Simulation summary

Task: estimate the MACE-MPA-0 (machine-learned potential) result for CoPdPt₂Ni₄Ge₂Si₂ (I4mm, tetragonal).
Answer: polycrystalline shear wave velocity 1.855 km/s and θD from elastic constants 266.0 K

Q: What does LDA give for RbBaSbCl₆ (P312, trigonal) (remark: doubtful: it relaxed to a cell whose proportions differ from the given one's by over 8%)?
A: The bulk modulus K is 19 GPa.

Task: estimate the SevenNet-0 (machine-learned potential) result for Ca₂Ge₃O₈ (C2/m, monoclinic).
Answer: enthalpy of formation -2.21 eV/atom

Q: What does HISS give for Sr₂RhAg intermetallic (P4/mmm, tetragonal)?
A: The bulk modulus K is 39 GPa.

Task: estimate the MACE-MPA-0 (machine-learned potential) result for WRu2Cu (Fm-3m) (remark: without LO-TO splitting).
Answer: maximum zone-center phonon frequency (no LO-TO splitting) 184 cm⁻¹

Task: estimate the PBEsol+DMFT result for rock-salt TiC (Fm3̄m, cubic).
Answer: maximum PM-phase persistent d-shell moment 0.028 μB, maximum equal-time d-shell moment 1.484 μB and quasi-particle mass in units of the bare band mass 1.036

Q: What does r2SCAN+D3(BJ) give for vanadium titanium selenide (VTi₂Se₆) (R3̄, rhombohedral)?
A: The softest optical mode frequency at q = 0 (negative if unstable) is 105.3 cm⁻¹.

Q: What does GGA-PBEsol give for In₃PAs₂ (Imm2, orthorhombic)?
A: The bulk modulus K is 59 GPa.

Q: What does GGA-PBEsol give for WPt₅ intermetallic (P6̄2m, hexagonal) (under an applied pressure of 1.5 GPa)?
A: The softest optical mode frequency at q = 0 (negative if unstable) is 81.12 cm⁻¹.

Task: estimate the HSE06 result for chromium ruthenium silicide (CrRu₂Si) (R3̄m, rhombohedral).
Answer: volume 12.6 Å³/atom

Task: estimate the HSE06 result for GaAl3N3As (Cm).
Answer: mean density of states in a window of roughly ±0.2 eV centred on EF 0.041 states/eV per atom

Q: What does MACE-MPA-0 (machine-learned potential) give for calcium zinc oxide (Ca₂ZnO₃) (Immm, orthorhombic) (remark: without LO-TO splitting)?
A: The maximum zone-center phonon frequency (no LO-TO splitting) is 448 cm⁻¹.

Task: estimate the r²SCAN result for TaRh intermetallic (P4/nmm, tetragonal).
Answer: mean density of states in a window of roughly ±0.2 eV centred on EF 0.801 states/eV per atom, avg. Fermi velocity vF 3.503 10⁵ m/s, directionally averaged bare plasma frequency 5.527 eV, ωp (basal plane) 6.254 eV, Drude ħω_p (c-axis component) 3.663 eV and mean ρ0 × λ over crystal directions 8.388 10⁻¹⁶ Ω m²

Task: estimate the HSE12s+SOC result for wolframite-type ScTaO₄ (P2/c, monoclinic) (ε_[010] = -2%, uniaxial).
Answer: computed energy gap 6.19 eV

Q: What does HSE06 give for Sc₂TiGeC (P4/mmm, tetragonal)?
A: The mean density of states in a window of roughly ±0.2 eV centred on EF is 0.528 states/eV per atom, the arithmetic mean of the Voigt and Reuss shear moduli is 94.51 GPa, the VRH-averaged elastic modulus E is 227.9 GPa, the elastic tensor component C11 is 275.2 GPa, the elastic tensor component C12 is 32.53 GPa and the elastic tensor component C13 is 57.82 GPa.

As measured, TaGe0.5Si1.5 (alloy) has a band gap of 0 eV (metallic, no gap).
Task: estimate the GGA-PBEsol result for Ta₂GeSi₃ (Cm, monoclinic).
Answer: computed energy gap 0.00 eV

Task: estimate the HISS result for NiRhCu₈ intermetallic (P2/m, monoclinic).
Answer: volume 11.9 Å³/atom

Task: estimate the GGA-PBEsol result for Ge₄SnSSe₄ (R3m, rhombohedral) (under uniaxial strain of +2.25% in the [11̄00] direction, other dimensions fixed) (remark: without LO-TO splitting).
Answer: maximum zone-center phonon frequency (no LO-TO splitting) 227 cm⁻¹

Task: estimate the GGA-PBEsol result for La6Cu2SiGeSe14 (P3) (-3.6% uniaxial strain along [1-100]).
Answer: softest optical mode frequency at q = 0 (negative if unstable) 41.82 cm⁻¹

Q: What does WC give for MnRuNiAl intermetallic (F4̄3m, cubic) (ε_[001] = +1.5%, uniaxial)?
A: The net spin moment is 0.99 μB/atom.

Task: estimate the PET-OMat-S (machine-learned potential) result for ZrSi2C3 (Imm2).
Answer: enthalpy of formation -0.07 eV/atom

Measurements on Mo3Si (Pm-3n) find a volume of 14.61 Å³/atom (diffraction).
Task: estimate the PET-OMAD-S (machine-learned potential) result for Cr3Si-type Mo₃Si.
Answer: volume 14.3 Å³/atom

Task: estimate the r²SCAN result for Zn₂SSe (P3m1, trigonal) ((0001) in-plane biaxial strain of -0.5%).
Answer: computed energy gap 2.10 eV

Task: estimate the v2-sregTM result for Fe₄Al₃ intermetallic (I4/mmm, tetragonal) (ε_[001] = +4.5%, uniaxial).
Answer: mean density of states in a window of roughly ±0.2 eV centred on EF 0.540 states/eV per atom, electron spin polarization in an energy window around EF -15.19 % and maximum spin magnetic moment on a single atom 2.389 μB